Calculated properties

* Zr2VTe4 (C2/m): r²SCAN+rVV10 density of states at the Fermi energy including spin-orbit interaction 0.37 per eV per atom
* hexagonal Pd₃V (P6₃/mmc): r2SCAN normalized volume derivative of the magnetic moment, (V/M)(dM/dV) 1.82, B 184 GPa [lab value: Pd3V (I4/mmm): bulk modulus = 180.3 GPa (ultrasonic sound velocities at 10 MHz)]
* orthorhombic NaP₅ (Pnma): r2SCAN second-order elastic constant C44 13.0 GPa, second-order elastic constant C55 21.2 GPa, second-order elastic constant C66 24.5 GPa
* monoclinic RuYF₆ (C2/m): r²SCAN shifted to the HSE06 gap refractive index at 589 nm in a direction 60° from the a axis 1.51, 589 nm refractive index for polarization 25° off the c-axis 1.52, b-axis refractive index at 589 nm 1.52
* monoclinic PuUTl₂Br₈ (P2/m): r²SCAN+U electron DOS mass mde 8.9 m₀, Nc at 300 K 6.7e+20 cm^-3, energy of the next same-spin conduction band above the lowest conduction band 0.14 eV, spin splitting between the conduction band edges 1.75 eV, hole mass 24 m₀, hole DOS effective mass 7.4 m₀
* monoclinic CoNaCl₃ (C2/c): r²SCAN+U+rVV10 formation energy -1.4 eV per atom
* CaMn3P2 (C2/m): r2SCAN bare plasma frequency ωpl 1.63 eV, root-mean-square Fermi velocity 2.61 ×10⁵ m/s, ρ·λ 50.6 ×10⁻¹⁶ Ω m², minimum plasma energy ħω_p 0.34 eV, Drude plasma energy (maximum over directions) 2.75 eV, resistivity scaling figure of merit ρλ for the best axis 18.0 ×10⁻¹⁶ Ω m²
* rhombohedral BaTa₂O₁₁As₂ (R3̄m): r2SCAN electron effective mass 0.77 m₀
* rhombohedral Au₂AgPdMg₄ (R3̄m): r2SCAN ε2^inter(0.5 eV) 80, ε2^inter(0.75 eV) 29, ε2^inter(1 eV) 24, ε2^inter(1.25 eV) 17, ε2^inter(1.5 eV) 11, ε2^inter(2 eV) 13
* La4InAl3 (R-3m): r2SCAN number of 5p electrons per indium atom in filled states 1.9, occupied In 5p band center relative to the Fermi level -1.55 eV, number of 3p electrons per aluminum atom in filled states 1.9, occupied Al 3p band center relative to the Fermi level -1.45 eV
* triclinic Ag₆CaF₁₂ (P1): r2SCAN mean Bader basin volume V_Bader of Ag 17.4 Å3, mean Bader basin volume V_Bader of Ca 11.6 Å3, mean Bader basin volume V_Bader of F 14.3 Å3
* tetragonal MnV₄Si₃ (I4/mcm): r2SCAN number of 3d electrons per vanadium atom in filled states 4.1, occupied V 3d band center relative to the Fermi level -1.91 eV, number of 3d electrons per manganese atom in filled states 5.8, occupied Mn 3d band center relative to the Fermi level -2.55 eV, number of 3p electrons per silicon atom in filled states 3.1, occupied Si 3p band center relative to the Fermi level -3.91 eV